Computed values

Compound  Space group  System  observed  Functional  Remark  Result
Ag2I3  R-3c  -  -  GGA-PBEsol  -  electronic density of states near the Fermi level (within about 0.2 eV) 1.011 states/eV per atom
double perovskite ReZnBa2O6  -  -  a = 8.115 Å (295 K, powder X-ray diffraction)  GGA-PBE  -  a 8.186 angstrom; calculated density 7.535 g cm⁻³; average nearest-neighbor distance 2.158 angstrom
antimony telluride (Sb2Te3)  -  2D sheet, biaxially strained in plane by -1.5%  -  GGA-PBEsol  -  average nearest-neighbor distance 2.999 angstrom; separation of the outermost nuclei along the surface normal 7.457 angstrom; minimum first-shell distance around Sb 2.967 angstrom; longest Sb–X distance (X = first-shell neighbor) 3.129 angstrom
GeSi2O6  C222  -  -  mBJ  -  computed minimum direct band gap 7.090 eV
HfAl2BaO6  R32  -  -  SevenNet-l3i5+D3(BJ) (machine-learned potential)  -  formation energy per atom -3.0 eV atom⁻¹
Ga3BP3Sb  P3m1  -  -  GGA-PBEsol  -  a 3.772 angstrom; unit-cell edge length c 12.75 angstrom; calculated density 4.595 g cm⁻³; average nearest-neighbor distance 2.298 angstrom
PtBeO3  Cmcm  at 4 gigapascals  -  revPBE  -  computed minimum direct band gap 0.905 eV
AlGaIn4N6  Cm  uniaxial strain ∥ [100]: -1.2%  -  r²SCAN  -  mean atomic volume 14 Å³/atom
ReMo2TiS8  P3m1  -  -  PBE+D3(BJ)  -  formation energy per atom -0.9 eV atom⁻¹
TiSiO4  I-4  -  -  GW (G0W0@LDA)  -  computed minimum direct band gap 7.511 eV
Zr3SiO8  P2/m  -  -  GGA-PBEsol  -  m_h* (harmonic average over directions) 2.087 m0
SnCuO2  P4mm  +3% isotropic strain within the (001) plane  -  DFT-LDA  -  mean atomic volume 15 Å³/atom
PtPdMg2  C2/m  -  -  PET-OMAD-S (machine-learned potential)  without LO-TO splitting  highest-frequency Γ mode without LO–TO splitting 357 cm^-1
CdSiCS  P3m1  uniaxial strain ∥ [0001]: -1%  -  GGA-PBEsol  -  m_e* 0.32 m0
SnIn2CdO6  P-6m2  -  -  r²SCAN  -  mean atomic volume 14 Å³/atom
RuBiO3  R3c  uniaxial strain ∥ [0001]: +1.5%  -  GGA-PBE  -  computed VBM–CBM gap 0.0 eV